Q: What does PBEsol give for a free-standing 2D crystal of InAsSTe2 (remark: doubtful)?
A: The work function Φ is 4.98 eV.

Task: estimate the PBEsol result for ordered Hf0.25Zr0.75S2 [Amm2].
Answer: conduction-band effective mass 0.16 m_e

Q: What does PBE give for ordered Ga0.75Al0.25N [Cm] (biaxially strained by +3% in the (100) plane)?
A: The maximum first-shell Al–neighbour separation r_max is 1.960 angstrom and the strain component in the direction normal to (100) is -1.360 %.

Q: What does r2SCAN+D3(BJ) give for Hg3S2Te [I-4m2] (remark: without LO-TO splitting)?
A: The highest optical phonon frequency at Γ is 251 cm^-1.

Task: estimate the PBEsol result for LaIr3 [R-3m] (biaxially strained by +0.8% in the (0001) plane).
Answer: a 5.388 angstrom, c-axis length 26.22 angstrom, theoretical density 16.22 g/cm³, mean NN distance 2.737 angstrom, minimum first-shell distance around Ir 2.595 angstrom and maximum first-shell Ir–neighbour separation r_max 2.735 angstrom
Experimentally, unstrained LaIr3 (rhombohedral PuNi3 type, R-3m) has a = 5.32, c = 26.34 Å (hexagonal setting, diffraction).

Task: estimate the PBEsol result for TiNi2Al [Fm-3m].
Answer: average volume per atom 12.4 Å3/atom

Task: estimate the PET-OMat-S (machine-learned potential) result for Fe3Co2Mn [P-3m1] (biaxially strained by -1% in the (10-10) plane).
Answer: strain energy 2.716 meV per atom and avg. in-plane stress (+ = tension) -3.881 GPa

Q: What does GFN1-xTB (tight binding) give for In5AlN6 [P3m1] (biaxially strained by -1.5% in the (0001) plane)?
A: The strain energy is 3.195 meV per atom and the avg. in-plane stress (+ = tension) is -2.111 GPa.

Task: estimate the HSE06@PBE result for ordered ZnS0.5Te0.5 [P3m1].
Answer: calculated direct band gap 1.085 eV

Q: What does PBEsol give for PtNi4Zn5 [C2/m] (uniaxially strained by -1.5% along [100]) (remark: doubtful)?
A: The density of states at the Fermi energy is 0.253 states/eV per atom.

Task: estimate the PBE result for Cs2AgInBr3Cl3 [Cmcm] (remark: doubtful: it includes the strain energy of another functional's geometry).
Answer: energy relative to the ordered Fmm2 structure 14.29 meV per atom

Q: What does PBEsol give for HfTaC2 [P4/mmm]?
A: The elastic modulus C13 is 125.2 GPa, the elastic modulus C33 is 657.2 GPa and the elastic modulus C44 is 189.4 GPa.

Task: estimate the CHGNet 0.3.0+D3(BJ) (machine-learned potential) result for Bi2TeI [R-3m] (+1.5% biaxial strain in the (0001) plane, other dimensions held).
Answer: strain energy 1.985 meV per atom and avg. in-plane stress (+ = tension) 0.545 GPa

Task: estimate the r2SCAN result for B27 TiSi.
Answer: density of states within about 0.2 eV of the Fermi energy 0.265 states/eV per atom

Task: estimate the r2SCAN result for Hf2TiGeO8 [Cm] (biaxially strained by +1% in the (001) plane).
Answer: calculated direct band gap 3.417 eV

Q: What does GFN1-xTB (tight binding) give for AgCu5I6 [Pm] (uniaxially strained by +1.5% along [010])?
A: The average volume per atom is 30.8 Å3/atom.